First-principles data

1. MnP-type nickel monosilicide, (001) in-plane biaxial strain of -3%, no out-of-plane cell relaxation: DFT-LDA average DOS within approximately ±0.2 eV of the Fermi level 0.255 states/eV per atom, average in-plane stress (σxx + σyy)/2 (tensile > 0) -17.18 GPa
2. cubic Al (aluminum) [Im3̄m]: WC average DOS within approximately ±0.2 eV of the Fermi level 0.428 states/eV per atom
3. half-Heusler MnPtSn [F-43m]: WC average DOS within approximately ±0.2 eV of the Fermi level 0.615 states/eV per atom, average Fermi velocity 5.130 10⁵ m/s, spin polarization near the Fermi level -19.02 %, max. atomic spin moment ms 3.526 μ_B; vs experiment: ordered moment = 3.52 μB (cubic half-Heusler, for Mn, 2 K, powder neutron diffraction)
4. YAl2Ge2 [P-3m1]: DFT (PBE) average DOS within approximately ±0.2 eV of the Fermi level 0.305 states/eV per atom